(CH6N3)(BF4) (R3m): theory against experiment

Volume
- calculated, HSE06+D3: 8.981 Å³/atom
- calculated, PET-OMat-S+D3(BJ) (machine-learned potential): 9.337 Å³/atom
- calculated, r2SCAN+rVV10: 8.6 Å³/atom
- calculated, rVV10: 8.947 Å³/atom
- calculated, r2SCAN+D3(BJ): 8.784 Å³/atom
- calculated, PBEsol+D3(BJ): 8.395 Å³/atom
- expt.: 9.73 Å³/atom (diffraction)